| Crystal | Space group | System | Method | Remark | Result | observed |
|---|---|---|---|---|---|---|
| AlCd₂KS₄ | I-42m | - | AK13 | doubtful | harmonic mean of the directional hole effective masses 1.274 m_0 | - |
| Ni₄PdFe | F-43m | - | MACE-MPA-0 (machine-learned potential) | - | average volume per atom 12.4 Å^3/atom | - |
| Pt₇PdSi₄ | I-42m | - | MACE-MPA-0 (machine-learned potential) | - | K_0 185 GPa | - |
| pyrite-type silicon(IV) oxide | - | - | PET-OMAD-S (machine-learned potential) | - | average volume per atom 7.4 Å^3/atom | SiO2 (P3221): volume 12.55 Å³/atom (diffraction) |
| ZnAgTi₂ | I4/mmm | - | DFT (r2SCAN) | - | average volume per atom 16.0 Å^3/atom | - |
| Ga2Se2Te | R-3m | on the lattice of Sb2Se2Te | r2SCAN+rVV10 | - | average nearest-neighbor distance 2.712 Å; ⟨d⟩ from the Ga site to its 6 NNs 2.846 Å | - |
| ordered Ba₀.₅Sr₀.₅Al₂O₄ | P1 | - | DFT (PBEsol) | - | average distance between Ba and its 5 nearest neighbours 2.719 Å | - |
| Al₄Ti₂Ta | I4/mmm | - | PET-MAD-S 1.6 (machine-learned potential) | without LO-TO splitting | ω_max(Γ) 459 cm⁻¹ | - |
| Ag2SnGeBr6 | R3 | -1.5% uniaxial strain along [0001] | PET-MAD-S 1.6+D3(BJ) (machine-learned potential) | - | min. optical phonon freq. at Γ (imag. as negative) 23.33 cm⁻¹ | - |
| HgV₃ | Pm-3n | - | hybrid DFT (HSE06) | - | density of states N(E) averaged over approximately E_F ± 0.2 eV 0.391 states/eV per atom; spin polarization near the Fermi level 18.76 %; maximum local spin moment 0.866 μ_B | - |
| marcasite-type ruthenium dinitride | - | - | DFT (LDA) | - | density of states N(E) averaged over approximately E_F ± 0.2 eV 0.430 states/eV per atom | - |
| V2WTi2 | R-3m | - | DFT (r2SCAN) | - | room-temperature resistivity 55.2 μΩ·cm | - |
| half-Heusler PtTiGe | F-43m | - | DFT (r2SCAN) | - | min. optical phonon freq. at Γ (imag. as negative) 197.4 cm⁻¹ | - |
| RbLiSnCl6 | P312 | at 1 GPa | hybrid DFT (HSE06) | - | calculated VBM–CBM gap 4.46 eV | - |
| CaInAlSe4 | I-4 | - | PET-OMat-S (machine-learned potential) | - | average volume per atom 30.9 Å^3/atom | - |
| AgNi₄ | C2/m | - | PBEsol+SOC | - | net spin moment 0.47 μB per atom | - |
| Y2Sc3N5 | C2/m | - | DFT (r2SCAN) | without LO-TO splitting | ω_max(Γ) 613 cm⁻¹ | - |
| BiAsS3 | Pmn21 | - | r2SCAN+D3(BJ)-ATM | - | average volume per atom 24.3 Å^3/atom | - |
| β-strontium carbodiimide | - | - | hybrid DFT (HSE06) | - | calculated VBM–CBM gap 4.43 eV | - |
| AuAsO₄ | I-4 | - | DFT (PBEsol) | - | average volume per atom 13.7 Å^3/atom | - |
| Hf3NbSn2 | Amm2 | - | DFT (PBEsol) | doubtful: it relaxed to a cell whose proportions differ from the given one's by over 8% | average volume per atom 20.5 Å^3/atom | - |
| Mg3ZnSeTe3 | Cm | -0.75% biaxial strain in the (100) plane | DFT (PBEsol) | - | total energy per atom referenced to zero strain 0.781 meV per atom; ⟨σ_∥⟩ (tension positive) -0.558 GPa | - |
| Ni5In | C2/m | - | mBEEF | doubtful: it includes the strain energy of another functional's geometry | ΔE_f 0.00 eV atom⁻¹ | - |
| ZnLaAsO | R-3m | - | r2SCAN+D3(BJ) | - | average volume per atom 19.2 Å^3/atom | - |
| ordered Na₀.₅Li₁.₅SrTe₂ | Cm | - | DFT (PBEsol) | without LO-TO splitting | ω_max(Γ) 313 cm⁻¹ | - |
| IrLaSi | P4/nmm | - | vdW-DF-cx | - | ΔE_f -0.92 eV atom⁻¹ | - |
| Y₄N₂S₂Se | C2/m | - | r2SCAN+SOC | - | calculated VBM–CBM gap 1.73 eV | - |
| GaAl2As3 | C222 | - | DFT (r2SCAN) | - | ρ 4.221 g/cc; average nearest-neighbor distance 2.456 Å; unit cell dimension a 5.676 Å; length of lattice vector b 17.03 Å; c lattice constant 5.674 Å; ⟨d⟩ from the As site to its 4 NNs 2.457 Å | - |
| TaFe₂Ge | Fm-3m | - | WC | - | density of states N(E) averaged over approximately E_F ± 0.2 eV 0.674 states/eV per atom; avg. Fermi velocity v_F 1.534 10⁵ m/s; spin polarization near the Fermi level 98.39 %; maximum local spin moment 0.596 μ_B | - |
| ordered Al₀.₂₅In₀.₇₅O | Amm2 | - | HISS | doubtful | harmonic mean of the directional hole effective masses 0.867 m_0 | - |
| Rb₂H₂Te | C2/c | (100)-plane biaxial strain: +1.6% | DD-RSH-CAM | - | calculated VBM–CBM gap 4.97 eV | - |
| AlCuSeS | Cc | - | SevenNet-0 (machine-learned potential) | - | ΔE_f -0.73 eV atom⁻¹ | - |